Simulation summary

PBE0 predicts that BaSiO3 (P2_1) has a volume of 17 Å³/atom. r2SCAN+rVV10 gives Pb2Bi2S5 (P-3m1) a volume of 26 Å³/atom. r2SCANh gives Ra2AcNbO6 (I4/m) a volume of 17 Å³/atom. r²SCAN gives Pt2Si (P-62m) a volume of 15 Å³/atom. Experiment gives Pt2Si (I4/mmm) a volume of 15.49 Å³/atom (diffraction).